Computed values

| crystal | symmetry | functional | E_form [eV per atom] | measured |
|---|---|---|---|---|
| Ir₃O₇ | C2/c, No. 15 | r2SCAN | -0.8 | - |
| WAs₆O₁₂ | R3̄, No. 148 | r2SCAN | -1.4 | - |
| Sr₄AgTa₃O₁₂ | P2₁/c, No. 14 | r2SCAN | -3.0 | - |
| Be₂B₂O₅ | Pbcn, No. 60 | r2SCAN | -2.7 | - |
| Sc₂Os₃Ga | P6₃/mmc, No. 194 | r2SCAN | -0.4 | - |
| Ca4MgSe5 | I4/m | r2SCAN+rVV10 | -2.1 | - |
| Hf₃Os₂AuHg | Cmmm, No. 65 | revTPSS | -0.5 | - |
| Na4SnSe4 | P-421c | r2SCAN+rVV10 | -1.1 | - |
| SnAs₇ | R3̄m, No. 166 | r2SCAN+rVV10 | 0.0 | - |
| BaPa2O6 | P-31m | r2SCAN | -3.7 | - |
| Tl₂ZnTe₂ | P4₂/mcm, No. 132 | r2SCAN+rVV10 | -0.4 | - |
| CsLa₈Au₂Sn₂As₅Te₂ | R3̄m, No. 166 | r2SCAN+rVV10 | -1.5 | - |
| ZrPdSi | Pnma, No. 62 | r2SCAN | -1.0 | - |
| VSi₄C₅ | I4̄, No. 82 | r2SCAN | -0.1 | - |
| ZnIn3P4 | P-43m | r2SCAN+rVV10 | -0.2 | - |
| PdSn2 | I41/acd | r2SCAN | -0.3 | formation enthalpy = -150 kJ/mol (at 300 K, by direct drop calorimetry) |
| InBi₃ | I4̄2d, No. 122 | r2SCAN+rVV10 | 0.1 | - |
| KNaMgSnSe₄ | P422, No. 89 | r2SCAN+rVV10 | -1.1 | - |
| MnV2O6 | C2/c | r2SCAN+U | -2.3 | MnV2O6 (C2/m): formation enthalpy = -2.303 eV/atom (powder, 298.15 K, from the elements, solution calorimetry) |
| Hf4Cd3PbN2 | P-3m1 | LDA | -0.9 | - |
| CuHgI₃ | C222₁, No. 20 | r2SCAN+rVV10 | -0.3 | - |
| HgMnTeO₆ | P312, No. 149 | r2SCAN | -1.3 | - |
| HfW₂O₆ | Pbcn, No. 60 | r2SCAN | -2.5 | - |
| Ti2Ni-type Hf₂Co | - | r2SCAN | -0.2 | - |
| MgSnN2 | Pna21 | r2SCAN | -0.5 | - |
| Ag₇Te₄ | P1, No. 1 | r2SCAN+rVV10 | -0.1 | - |
| CoOs3Si6 | P-4c2 | r2SCAN | -0.3 | - |
| Na2Mo3Se4 | P-1 | r2SCANh | -0.9 | - |
| RbY18Au38 | P4/mmm | r2SCAN | -0.9 | - |
| La₄ZrN₅ | C2/m, No. 12 | r2SCAN | -1.6 | - |
| Ba₃Al₃TaSi₂O₁₄ | P321, No. 150 | HSE06 | -3.2 | - |
| Lu₂Cr₃O₁₂ | Fddd, No. 70 | r2SCAN | -2.4 | - |